Calculated properties

| Compound | Symmetry | Case | Functional | Result | lab value |
|---|---|---|---|---|---|
| rock-salt CaS | - | - | DFT (PBEsol) | lattice constant a 5.639 Å; crystal density 2.673 g/cc; mean nearest-neighbour (NN) spacing 2.819 Å; average distance between Ca and its 6 nearest neighbours 2.819 Å | a = 5.69 Å (powder, X-ray diffraction), density 2.58 g/cm³ (oldhamite, 298 K) |
| delta-AuSn | P63/mmc | - | DFT (PBEsol) | lattice constant a 4.336 Å; unit-cell edge length c 5.534 Å; crystal density 11.63 g/cc; mean nearest-neighbour (NN) spacing 2.814 Å; d_min(Au–first shell) 2.767 Å; distance from gold to the furthest atom in its first coordination sphere 2.860 Å | a = 4.328, c = 5.523 Å (hexagonal), density 11.833 g/cm³ (287.8 K, specific gravity of alloy at this composition) |
| cubic BaO₃Sn | - | at p = 10 GPa | DFT (PBEsol) | lattice constant a 4.050 Å; crystal density 7.598 g/cc; mean nearest-neighbour (NN) spacing 2.193 Å; d_min(O–first shell) 2.025 Å; distance from oxygen to the furthest atom in its first coordination sphere 2.025 Å; volumetric change -5.537 % | BaO3Sn (cubic, Pm-3m) at ambient pressure: a = 4.117 Å, density 7.24 g/cm³ (298 K) |
| hcp Cd | - | at p = 1 GPa | DFT (PBEsol) | lattice constant a 2.998 Å; unit-cell edge length c 5.255 Å; crystal density 9.126 g/cc; mean nearest-neighbour (NN) spacing 2.998 Å; d_min(Cd–first shell) 2.998 Å; distance from cadmium to the furthest atom in its first coordination sphere 3.146 Å | Cd (hcp, P63/mmc) at ambient pressure: a = 2.979, c = 5.619 Å; Cd (hexagonal, P63/mmc) at ambient pressure: density 8.65 g/cm³ (298 K) |
| C54-Si₂Ti | - | at p = 4 GPa | DFT (PBEsol) | lattice constant a 4.717 Å; b-axis lattice constant 8.098 Å; unit-cell edge length c 8.451 Å; crystal density 4.281 g/cc; mean nearest-neighbour (NN) spacing 2.506 Å; d_min(Ti–first shell) 2.519 Å | Si2Ti (Fddd): a = 4.8, b = 8.27, c = 8.55 Å (quoted from Rosenkranz and Frommeyer, on the paper's own axes); Si2Ti (Fddd) at ambient pressure: density 4.043 g/cm³ |
| chalcopyrite CuGaSe2 | I-42d | - | DFT (PBEsol) | lattice constant a 5.575 Å; unit-cell edge length c 11.08 Å; crystal density 5.616 g/cc; mean nearest-neighbour (NN) spacing 2.397 Å; average distance between Ga and its 4 nearest neighbours 2.434 Å | a = 5.6 Å (experimental value quoted from Hahn et al.), density 5.56 g/cm³ (chalcopyrite) |
| NiAs-type CuSn | - | - | DFT (PBEsol) | lattice constant a 4.119 Å; unit-cell edge length c 4.987 Å; crystal density 8.260 g/cc; mean nearest-neighbour (NN) spacing 2.589 Å | a = 4.198, c = 5.096 Å (NiAs type, 298 K) |
| MgO | Fm-3m | at 12 GPa | DFT (PBEsol) | lattice constant a 4.119 Å; crystal density 3.831 g/cc; mean nearest-neighbour (NN) spacing 2.059 Å; d_min(Mg–first shell) 2.059 Å; distance from magnesium to the furthest atom in its first coordination sphere 2.059 Å; volumetric change -6.406 % | MgO (Fm-3m) at ambient pressure: density 3.58 g/cm³ (Irtran 5); MgO (face-centered cubic, Fm-3m) at ambient pressure: a = 4.21 Å (single crystal) |
| rock-salt INa | - | - | DFT (PBEsol) | lattice constant a 6.408 Å; crystal density 3.784 g/cc; mean nearest-neighbour (NN) spacing 3.204 Å | a = 6.47 Å (298 K), density 3.67 g/cm³ (nominal density) |
| rock-salt CsF | Fm-3m | at 1 GPa | DFT (PBEsol) | lattice constant a 5.888 Å; crystal density 4.943 g/cc; mean nearest-neighbour (NN) spacing 2.944 Å; d_min(F–first shell) 2.944 Å; distance from fluorine to the furthest atom in its first coordination sphere 2.944 Å; volumetric change -3.450 % | CsF (Fm-3m) at ambient pressure: a = 6.02 Å (293 K), density 4.64 g/cm³ (single crystal) |
| GaN₂Sc | P3m1 | - | DFT (PBEsol) | lattice constant a 3.334 Å; unit-cell edge length c 10.62 Å; crystal density 4.636 g/cc; mean nearest-neighbour (NN) spacing 1.994 Å | - |
| rock-salt CaO | Fm3̄m | -1.6% axial strain in the [111] direction | DFT (PBEsol) | lattice constant a 4.763 Å; crystal density 3.448 g/cc; mean nearest-neighbour (NN) spacing 2.381 Å; d_min(Ca–first shell) 2.381 Å; distance from calcium to the furthest atom in its first coordination sphere 2.381 Å; avg. transverse strain ε_T 0.381 % | unstrained CaO (Fm-3m): a = 4.811 Å; unstrained CaO (lime, cubic, Fm-3m): density 3.4 g/cm³ |
| face-centered cubic Ir | - | at p = 5 GPa | DFT (PBEsol) | lattice constant a 3.814 Å; crystal density 23.01 g/cc; mean nearest-neighbour (NN) spacing 2.697 Å; d_min(Ir–first shell) 2.697 Å; distance from iridium to the furthest atom in its first coordination sphere 2.697 Å; volumetric change -1.243 % | Ir (fcc, Fm-3m) at ambient pressure: a = 3.84 Å (298 K), density 22420 kg/m³ (290 K) |
| PtTi₃ | Pm3̄n | - | DFT (PBEsol) | lattice constant a 4.981 Å; crystal density 9.099 g/cc; mean nearest-neighbour (NN) spacing 2.564 Å | a = 5.033 Å (A15) |
| AsKZn | P6₃/mmc | +0.5% axial strain in the [0001] direction | DFT (PBEsol) | lattice constant a 4.195 Å; unit-cell edge length c 10.21 Å; crystal density 3.827 g/cc; mean nearest-neighbour (NN) spacing 2.788 Å; d_min(As–first shell) 2.422 Å; distance from arsenic to the furthest atom in its first coordination sphere 2.422 Å | unstrained AsKZn (P63/mmc): a = 4.23, c = 10.234 Å (diffraction) |
| Hf₂Pd | I4/mmm | ε_biax = +1% in the (001) plane | DFT (PBEsol) | lattice constant a 3.292 Å; unit-cell edge length c 10.49 Å; crystal density 13.53 g/cc; mean nearest-neighbour (NN) spacing 2.857 Å; d_min(Pd–first shell) 2.857 Å; distance from palladium to the furthest atom in its first coordination sphere 2.857 Å | unstrained Hf2Pd (C11b, I4/mmm): a = 3.251, c = 11.061 Å |
| AlInP₂ | P4̄m2 | -1.6% axial strain in the [110] direction | DFT (PBEsol) | lattice constant a 3.987 Å; unit-cell edge length c 5.699 Å; crystal density 3.735 g/cc; mean nearest-neighbour (NN) spacing 2.416 Å; d_min(P–first shell) 2.380 Å; distance from phosphorus to the furthest atom in its first coordination sphere 2.525 Å | - |
| zinc-blende AlP | F-43m | +2% uniaxial strain along [111] | DFT (PBEsol) | lattice constant a 5.490 Å; crystal density 2.327 g/cc; mean nearest-neighbour (NN) spacing 2.372 Å; d_min(Al–first shell) 2.372 Å; distance from aluminum to the furthest atom in its first coordination sphere 2.393 Å; avg. transverse strain ε_T -0.420 % | unstrained AlP (F-43m): a = 5.463 Å (synthesised from stoichiometric elements, X-ray diffraction); unstrained AlP (cubic, F-43m): density 2.4 g/cm³ (300 K) |
| tiemannite (HgSe) | - | at p = 6 GPa | DFT (r2SCAN) | lattice constant a 6.000 Å; crystal density 8.596 g/cc; mean nearest-neighbour (NN) spacing 2.598 Å; d_min(Hg–first shell) 2.598 Å; distance from mercury to the furthest atom in its first coordination sphere 2.598 Å; volumetric change -9.047 % | HgSe (sphalerite, F-43m) at ambient pressure: density 8.25 g/cm³; HgSe (zincblende, F-43m) at ambient pressure: a = 6.084 Å (298 K) |
| Ti | Fm3̄m | - | DFT (PBEsol) | lattice constant a 4.047 Å; crystal density 4.796 g/cc; mean nearest-neighbour (NN) spacing 2.862 Å; average distance between Ti and its 12 nearest neighbours 2.862 Å | Ti (P63/mmc): density 4.5 g/cm³ (wire); Ti (fcc, Fm-3m): a = 4.116 Å (film, nanostructure, nanocrystalline, ECR plasma sputtered on NaCl, X-ray and electron diffraction) |
| AgI₂Tl | I4/mcm | - | DFT (r2SCAN) | lattice constant a 8.414 Å; unit-cell edge length c 7.767 Å; crystal density 6.839 g/cc; mean nearest-neighbour (NN) spacing 3.075 Å | a = 8.35, c = 7.66 Å (300 K, X-ray diffraction) |
| hexagonal La₂O₂S | - | - | DFT (PBEsol) | lattice constant a 4.016 Å; unit-cell edge length c 6.872 Å; crystal density 5.916 g/cc; mean nearest-neighbour (NN) spacing 2.520 Å; average distance between S and its 6 nearest neighbours 3.011 Å | a = 4.051, c = 6.943 Å (hexagonal), density 5.77 g/cm³ |
| bcc Ta | - | - | DFT (PBEsol) | lattice constant a 3.281 Å; crystal density 17.01 g/cc; mean nearest-neighbour (NN) spacing 2.842 Å; d_min(Ta–first shell) 2.842 Å; distance from tantalum to the furthest atom in its first coordination sphere 2.842 Å | a = 3.306 Å (bcc, 293 K), density 16600 kg/m³ (at STP) |
| CCaN₂ | C2/m | - | DFT (PBEsol) | lattice constant a 6.343 Å; b-axis lattice constant 3.662 Å; unit-cell edge length c 5.363 Å; crystal density 2.325 g/cc; mean nearest-neighbour (NN) spacing 1.537 Å; average distance between Ca and its 6 nearest neighbours 2.445 Å | CCaN2 (hexagonal, R-3m): density 2.29 g/cm³ (298 K) |
| AlN₂Y | P3m1 | ε_biax = -1.5% in the (0001) plane | DFT (PBEsol) | lattice constant a 3.410 Å; unit-cell edge length c 5.520 Å; crystal density 4.298 g/cc; mean nearest-neighbour (NN) spacing 1.972 Å; d_min(Al–first shell) 1.861 Å; distance from aluminum to the furthest atom in its first coordination sphere 2.034 Å | - |
| scheelite-type BaMoO₄ | I4₁/a | - | DFT (PBEsol) | lattice constant a 5.576 Å; unit-cell edge length c 12.61 Å; crystal density 5.036 g/cc; mean nearest-neighbour (NN) spacing 1.932 Å; d_min(Mo–first shell) 1.776 Å; distance from molybdenum to the furthest atom in its first coordination sphere 1.776 Å | a = 5.608, c = 12.702 Å (tetragonal, solid-state reaction at 900 C for 15 h, powder XRD), density 4.975 g/cm³ (298 K) |
| beta-AgI | P63mc | - | DFT (PBEsol) | lattice constant a 4.559 Å; unit-cell edge length c 7.449 Å; crystal density 5.815 g/cc; mean nearest-neighbour (NN) spacing 2.792 Å; d_min(Ag–first shell) 2.792 Å; distance from silver to the furthest atom in its first coordination sphere 2.794 Å | a = 4.596, c = 7.5 Å (iodargyrite, zincite type, 298 K, X-ray diffraction), density 5.68 g/cm³ (iodyrite) |
| AlGaP₂ | P3m1 | at p = 4 GPa | DFT (PBEsol) | lattice constant a 3.791 Å; unit-cell edge length c 6.248 Å; crystal density 3.388 g/cc; mean nearest-neighbour (NN) spacing 2.326 Å; d_min(Ga–first shell) 2.326 Å; distance from gallium to the furthest atom in its first coordination sphere 2.330 Å | - |
| AsBGaSb | R3m | ε_biax = +2.4% in the (0001) plane | DFT (r2SCAN) | lattice constant a 3.949 Å; unit-cell edge length c 18.98 Å; crystal density 5.388 g/cc; mean nearest-neighbour (NN) spacing 2.250 Å; d_min(As–first shell) 2.084 Å; distance from arsenic to the furthest atom in its first coordination sphere 2.084 Å | - |
| antiperovskite AuK₃O | - | at p = 3 GPa | DFT (r2SCAN) | lattice constant a 5.046 Å; crystal density 4.269 g/cc; mean nearest-neighbour (NN) spacing 2.732 Å; d_min(K–first shell) 2.523 Å; distance from potassium to the furthest atom in its first coordination sphere 2.523 Å; volumetric change -10.13 % | AuK3O (Pm-3m) at ambient pressure: a = 5.24 Å (X-ray diffraction) |
| hexagonal GaInO₃ | P6₃/mmc | -0.8% axial strain in the [0001] direction | DFT (PBEsol) | lattice constant a 3.337 Å; unit-cell edge length c 11.97 Å; crystal density 6.691 g/cc; mean nearest-neighbour (NN) spacing 1.989 Å; d_min(Ga–first shell) 1.927 Å; distance from gallium to the furthest atom in its first coordination sphere 1.951 Å | unstrained GaInO3 (P63/mmc): a = 3.31, c = 12.039 Å (diffraction) |
| O₃PbTi | P4mm | - | DFT (PBEsol) | lattice constant a 3.872 Å; unit-cell edge length c 4.178 Å; crystal density 8.035 g/cc; mean nearest-neighbour (NN) spacing 1.998 Å; d_min(Pb–first shell) 2.516 Å; distance from lead to the furthest atom in its first coordination sphere 2.777 Å | a = 3.896, c = 4.144 Å (tetragonal perovskite, 298 K), density 7.9 g/cm³ (single crystal) |